Simulation summary

Q: What does MACE-MPA-0 (machine-learned potential) give for CoCu₂Pd₂ [P3m1] (under 16 GPa)?
A: The lowest optical phonon at the zone centre (negative if imaginary) is 102.0 cm⁻¹.

Task: estimate the MS2 result for rock-salt cadmium oxide (-0.75% biaxial strain parallel to (110)).
Answer: volume 12.9 Å³/atom
In experiments on unstrained CdO (Fm-3m), the volume is 12.95 Å³/atom (diffraction).

Q: What does r2SCAN meta-GGA give for Sr₃Ti₂ZrO₉ [P3̄m1] (+1.2% biaxial strain parallel to (0001))?
A: The lowest optical phonon at the zone centre (negative if imaginary) is -57.13 cm⁻¹, the mean electronic relative permittivity is 5.079, the long-wavelength refractive index (mean over directions) is 2.254 and the birefringence (extraordinary less ordinary index) is -0.020.

Task: estimate the r2SCAN meta-GGA result for CaGe [Cmcm].
Answer: longest distance from Ge to its first shell of neighbours 2.585 Å

Task: estimate the DFT (PBEsol) result for CsRbLi₂TiSe₄ [P2].
Answer: hole mass (harmonic mean over directions) 0.910 m_e, shear modulus (Hill average) 10.83 GPa, Young's modulus (Hill average) 26.97 GPa, Poisson's ratio (Hill average) 0.245 and longitudinal speed of sound in a polycrystal 2.887 km/s

Q: What does DFT (PBEsol) give for stannite-type Cu₂HgSnTe₄?
A: The volume is 29.5 Å³/atom.

Task: estimate the MACE-MPA-0 (machine-learned potential) result for TaVN₂ [Pmm2].
Answer: lowest optical phonon at the zone centre (negative if imaginary) 136.5 cm⁻¹

Q: What does r2SCAN meta-GGA give for MnPtCoNi₅ [P4/mmm]?
A: The magnetic moment is 1.22 μB/atom.

Task: estimate the revTPSS result for BaScAl [P4/nmm].
Answer: formation energy -0.13 eV/atom

Q: What does DFT (PBEsol) give for KAgC₂ [P4/mmm] (remark: without LO-TO splitting)?
A: The highest zone-center phonon is 1995 cm-1.
Measurements on it find a highest zone-centre phonon of 1963 cm⁻¹ (Raman).

Task: estimate the DFT (PBEsol) result for HgMg3TeSe3 [R3m].
Answer: volume 28.4 Å³/atom

Q: What does r2SCAN meta-GGA give for KCa₂TaO₅ [Immm]?
A: The electron effective mass is 1.20 m_e.